Calculated properties

Compound, Space group, Case, Theory, Remark, Result, observed
hexagonal NbMoN2, "P63/mmc, hexagonal", -, DFT (PBEsol), -, computed band gap 0.00 eV, -
rutile hafnium(IV) oxide, "P42/mnm, tetragonal", -, SevenNet-l3i5 (machine-learned potential), -, mean atomic volume 12.7 A^3/atom, HfO2 (P21/c): volume 11.53 Å³/atom (diffraction)
hexagonal Sc2AgTiN4, "P-6m2, hexagonal", "C substituting for N (5-fold site), with 25% carbon", DFT (PBE), -, DOS near E_F (about ±0.4 eV) 0.364 states/eV per atom, -
trigonal FeCo2, "P-3m1, trigonal", -, DFT (PBE), -, DOS near E_F (about ±0.2 eV) 0.982 states/eV per atom; ⟨v_F⟩ 3.105 10⁵ m/s; electron spin polarization in an energy window around E_F -63.84 %; largest local spin magnetic moment μ_spin 2.500 μ_B, -
Cu3Au-type VIr3, -, "(111)-oriented surface, 4.4 Å thick film", rev-vdW-DF2, -, DOS near E_F (about ±0.2 eV) 1.274 states/eV per atom, -
ScVAs2Br2, Pm, "sheet, 2 layers", rev-vdW-DF2, doubtful, valence band maximum below the vacuum level 5.17 eV, -
rhombohedral HgZnS2, "R3m, rhombohedral", "neutral S-on-Hg antisite, 28-atom supercell, referenced to the pure elements", PET-OMat-S (machine-learned potential), -, defect formation enthalpy ΔH_f 2.42 eV, -
rhombohedral calcium carbodiimide (CaCN2), "R-3m, rhombohedral", "neutral interstitial Cu, 32-atom supercell, referenced to the pure elements", DFT (r2SCAN), -, defect formation enthalpy ΔH_f 3.99 eV, -
rhombohedral NaLaOSe, "R3m, rhombohedral", -, HSE06@PBE, -, computed band gap 3.00 eV, -
tetragonal barium dioxide, -, -, DFT (r2SCAN), -, lattice parameter along the a axis 3.810 Å; lattice constant c 6.858 Å; mass per unit volume 5.648 g/cc; mean NN distance 1.883 Å; shortest interatomic distance 1.480 Å, "a = 5.351 Å (tetragonal), density 5.43 g/cm³ (tetragonal)"
rhombohedral PdNiSi4, "R-3m, rhombohedral", "neutral Si-site vacancy (10-fold site), 24-atom supercell, referenced to the pure elements", DFT (PBEsol), -, defect formation enthalpy ΔH_f 0.69 eV, -
Ag3Au, -, "(111) film, approximately 7 Å thick, with Mg on the outermost Ag sites", DFT (PBE), -, mean NN distance 2.921 Å; thickness excluding van der Waals radii 4.932 Å; minimum distance d_min from a substitution site to any atom in the rest of the slab 2.931 Å, -
Au, -, "(311) film, about 9 Å thick, with Pt for the outermost Au", rev-vdW-DF2, -, DOS near E_F (about ±0.2 eV) 0.578 states/eV per atom, -
InGaPAs, Cm, "Si substituting for P (next to 3 Ga and 1 In), 1 in 8", DFT (PBE), -, substitution energy E_sub 1.30 eV, -
GaAlAsP, Pmc21, -, MACE-MPA-0 (machine-learned potential), -, enthalpy of formation -0.47 eV/atom, -
monoclinic Pd2Pt2GeSi3, "Pm, monoclinic", -, DFT (PBEsol), -, computed band gap 0.00 eV, -
rhombohedral Sc2Se2Te, "R-3m, rhombohedral", -, rev-vdW-DF2, -, computed lowest direct band-gap energy E_dir 1.364 eV, -
orthorhombic Hg2ZnTe3, "Imm2, orthorhombic", -, DFT (PBE), -, enthalpy of formation -0.26 eV/atom, -
wurtzite indium monoantimonide, "P63mc, hexagonal", "(11-20)-oriented surface, 9.1 Å thick film", DFT (PBE), -, valence band maximum below the vacuum level 4.70 eV, InSb (F-43m): ionisation energy 4.8 eV (photoemission threshold)
Be2MnCo, Fm-3m, -, DFT (PBEsol), -, DOS near E_F (about ±0.4 eV) 0.440 states/eV per atom; electron spin polarization in an energy window around E_F -32.15 %; largest local spin magnetic moment μ_spin 2.451 μ_B, -
zinc-blende copper monochloride, -, "(110)-oriented surface, 9.4 Å thick film", PET-OMAD-S (machine-learned potential), -, surface energy per unit area 0.01 J m-2, -
ilmenite lithium metaniobate, -, "(11-20)-oriented surface, 10.4 Å thick film", DFT (PBE), doubtful: it includes the strain energy of another functional's geometry, surface energy per unit area 0.80 J m-2, -
scandium monoselenide (ScSe), -, "(110) film, thickness ≈ 12 Å", DFT (LDA), -, DOS near E_F (about ±0.2 eV) 0.600 states/eV per atom, -
monoclinic B4AlNSb4, "Cm, monoclinic", "neutral Al-on-B antisite (site 3 of 4), 30-atom supercell, referenced to the pure elements", DFT (r2SCAN), -, defect formation enthalpy ΔH_f 1.16 eV, -
orthorhombic iron(III) oxychloride (FeOCl), "Pmmn, orthorhombic", "sheet, 2L", rev-vdW-DF2, not the ground state, computed band gap 0.00 eV, bulk FeOCl (Pmmn): band gap 1.9 eV
tetragonal TaNbC2, "P4/mmm, tetragonal", "(110)-oriented surface, 6.7 Å thick film", DFT (PBEsol), -, surface energy per unit area 1.77 J m-2, -
hexagonal Pd3Ru, "P63/mmc, hexagonal", "neutral Pd-on-Ru antisite, 24-atom host supercell", DFT (PBEsol), -, DOS near E_F (about ±0.4 eV) 1.508 states/eV per atom; electron spin polarization in an energy window around E_F 1.51 %; net spin magnetisation per cell 7.43 μ_B; largest local spin magnetic moment μ_spin 1.086 μ_B, -
rhombohedral lanthanum aluminium oxide, "R-3c, rhombohedral", -, DFT (PBEsol), -, mean atomic volume 10.8 A^3/atom, volume 10.85 Å³/atom (diffraction)
rhombohedral Al2PAs, "R3m, rhombohedral", "(11-20)-oriented surface, 7.9 Å thick film", DFT (r2SCAN), doubtful: it includes the strain energy of another functional's geometry, surface energy per unit area 0.93 J m-2, -
rhombohedral Li4SSe, "R-3m, rhombohedral", "(11-20)-oriented surface, 6.2 Å thick film", revTPSS, -, valence band maximum below the vacuum level 5.30 eV, -
cubic Li4ZnCdCl8, "F-43m, cubic", -, DFT (PBEsol), doubtful, directionally averaged hole effective mass (harmonic mean) 1.051 m_e, -
tetragonal YFe2Si2, "I4/mmm, tetragonal", -, DFT (PBEsol), -, lattice parameter along the a axis 3.919 Å; lattice constant c 9.485 Å; mass per unit volume 5.853 g/cc; mean NN distance 2.411 Å; shortest interatomic distance 2.253 Å, "a = 3.907, c = 9.927 Å (ThCr2Si2 type)"